First-principles data

[GGA-PBEsol] Cu3PTe4 (I-42m, #121), +1% biaxial strain in the (100) plane: mean density of states in a window of roughly ±0.2 eV centred on E_F = 0.226 states/eV per atom, strain energy E_s = 0.968 meV/atom, average in-plane stress (σ_xx + σ_yy)/2 (tensile > 0) = 0.652 GPa
[MACE-MPA-0 (machine-learned potential)] Cd7Sn (P4/mmm) (remark: without LO-TO splitting): highest Γ-point phonon frequency = 107 cm^-1
[r²SCAN] PbH2GeO4 (I-42d, #122), at 6 GPa: mean atomic volume = 11 Å3/atom
[r²SCAN] BaCd2PAs (P4mm, #99): mean atomic volume = 30 Å3/atom
[GGA-PBEsol] Ni4Ag5Sn3 (P3m1, #156), at 3 GPa: change in cell volume = -2.174 %
[rigid-ion Morse (force field)] tetragonal BaTiO3 (P4mm, #99), at 4 GPa (remark: doubtful): mean atomic volume = 13 Å3/atom; vs measured: BaTiO3 (P4mm) at ambient pressure: volume 12.86 Å³/atom (diffraction)
[rSCAN] rock-salt KCl (Fm-3m) (remark: without LO-TO splitting): highest Γ-point phonon frequency = 149 cm^-1; vs measured: highest zone-centre phonon 145.4 cm⁻¹
[PBE0] Cd6SSe5 (Cm): computed minimum direct energy gap = 2.187 eV
[RPBE] CoPt (Pm-3m, #221): net spin moment = 1.2 μB/atom; vs measured: CoPt (tetragonal, P4/mmm): saturation moment per atom 1.18 μB (low temperature)
[r²SCAN] ScInAlN3 (P3m1, #156), +1.5% uniaxial strain along [11-20], other dimensions held (remark: doubtful): electron effective mass = 0.66 m_0
[GGA-PBEsol] CoNiCu (I4mm, #107), +1% uniaxial strain along [110]: unit-cell edge length a = 2.473 Å, c-axis length = 10.53 Å, theoretical density = 9.340 g/cm^3, average nearest-neighbor distance = 2.425 Å, shortest Cu nearest-neighbour distance = 2.473 Å, first-shell Cu bond distance (max.) = 2.525 Å
[revPBE] Cs2Ge2Cl3Br3 (Cm, #8) (remark: doubtful: the gap is so narrow that the bands may be inverted): electron effective mass = 0.07 m_0
[r²SCAN] MgY2O4 (I4/mmm, #139), at 4 GPa: mean atomic volume = 12 Å3/atom
[SevenNet-l3i5+D3(BJ) (machine-learned potential)] ordered GaTe0.25Se0.75 (P3m1, #156), -1.2% uniaxial strain along [11-20] (remark: without LO-TO splitting): highest Γ-point phonon frequency = 275 cm^-1
[PBE+U] CdZnFe4O8 (Pmmn, #59): mean atomic volume = 12 Å3/atom
[GGA-PBEsol] face-centered cubic Pd: c44 = 78.19 GPa; vs measured: C44 71.7 GPa (single crystal, 300 K, adiabatic)